Simulation summary

When a 2D slab of In2SeS in P3m1 (4-layer-thick film) is calculated with PBE+D3(BJ), the mean distance to the closest neighbouring atom is 2.593 angstrom, the thickness t measured between outermost atomic centres is 29.80 angstrom and the mean spacing of neighbouring layers is 8.177 angstrom.
We ran PBEsol+D3 on the (010) surface of HgZn5Te6 in Cm (19.5 Å film) and found that its calculated energy band gap is 1.3 eV.
When Au4PbSiP4 in Amm2 is calculated with PET-OMat-S (machine-learned potential), the E_f is 0.0 eV per atom.
We ran HSE06 on a (010)-oriented surface of Pb5S4Te in C2/m (film thickness 6.5 Å) and found that its conduction band minimum below the vacuum level is 4.1 eV.
When TaWMoN3 in P3m1 is calculated with PBEsol, the N(E) within ~0.4 eV of E_F is 0.485 states/eV per atom.
When a sheet of Nb2SSe3 is calculated with WC, the work function φ is 5.7 eV.
We ran PBEsol on a (0001)-oriented surface of HfNi3 in P6_3/mmc (film thickness 8.6 Å) (remark: doubtful: it includes the strain energy of another functional's geometry) and found that its surface energy per unit area is 2.3 J/m².
We ran r2SCAN on neutral Mn on the Te site in MnTe in Cmc2_1 (manganese-rich, 32 atoms/cell) (remark: doubtful: it includes the strain energy of another functional's geometry) and found that its defect formation enthalpy ΔH_f is 2.5 eV.
When a 2D slab of W3MoS8 in Cm (1 ML) is calculated with LDA, the ionization potential is 6.1 eV.
When a (11-20)-oriented surface of MgZnO2 in P3m1 (film thickness 6.6 Å) is calculated with LDA (remark: doubtful: it includes the strain energy of another functional's geometry), the surface energy per unit area is 1.5 J/m².
When a (11-20)-oriented surface of HfTiVN3 in P3m1 (film thickness 6.1 Å) is calculated with r²SCAN+rVV10 (remark: doubtful), the N(E) within ~0.2 eV of E_F is 0.489 states/eV per atom.
When a (10-10)-oriented surface of hcp Cd (film thickness 15.2 Å) is calculated with PBE (remark: doubtful), the N(E) within ~0.2 eV of E_F is 0.341 states/eV per atom.
We ran r2SCAN on TaWMoP3 in P3m1 and found that its N(E) within ~0.2 eV of E_F is 0.420 states/eV per atom.
We ran PET-OMAD-S (machine-learned potential) on a 2D slab of 2H-WS2 (1 ML) (remark: doubtful: it includes the strain energy of another functional's geometry) and found that its E_f is -0.9 eV per atom.
When a (110)-oriented surface of zincblende GaAs in F-43m (film thickness 4.0 Å) is calculated with PBE+SOC, the calculated energy band gap is 1.6 eV. In the lab, bulk GaAs (zincblende, F-43m) shows a band gap of 1.42 eV (297 K, earlier measurement quoted from literature).
We ran PBE+D3(BJ) on a (11-20)-oriented surface of CuPt-ordered InAlP2 (film thickness 6.1 Å) (remark: doubtful: it includes the strain energy of another functional's geometry) and found that its surface energy per unit area is 1.0 J/m².
We ran HSE06 on a (001)-oriented surface of Cs2CdF4 in I4/mmm (film thickness 22.3 Å) and found that its conduction band minimum below the vacuum level is 1.1 eV.
When the (100) surface of SbGa2P2As in Imm2 (5.9 Å film) is calculated with PBEsol, the conduction band minimum below the vacuum level is 4.7 eV.
When a (11-20)-oriented surface of Cd2Zn3S5 in R3m (film thickness 7.8 Å) is calculated with PBE+D3(BJ), the conduction band minimum below the vacuum level is 3.9 eV.
We ran PBEsol on a neutral Sc vacancy in ScInAl2N4 in P2/m (32-atom cell) and found that its calculated max. energy gap near E_F is 1.977 eV and its calculated energy gap between occupied and unoccupied states is 0.000 eV.
When Sb substituting for Se (site 5 of 5) in Pt3SSe5 in Cm (1 in 15) is calculated with rev-vdW-DF2, the substitution energy is 0.0 eV.
When Zr substituting for Ti in Ti4GaAl3 in Pmmm (1 in 16) is calculated with PBE, the substitution energy is 0.0 eV.
We ran r2SCAN on the neutral Si self-interstitial in Ti3Ta3C4Si2 in P3m1 (48-atom supercell) and found that its N(E) within ~0.4 eV of E_F is 0.373 states/eV per atom.
When a Ni-on-Ir substitution in Mo3Ir in Pm-3n (on 1 of 8 sublattice sites) is calculated with PBEsol, the unit-cell edge length a is 4.930 angstrom, the average of the 12 shortest interatomic distances from the doping site is 2.710 angstrom and the atomic volume change ΔΩ/Ω_0 is -0.760 %.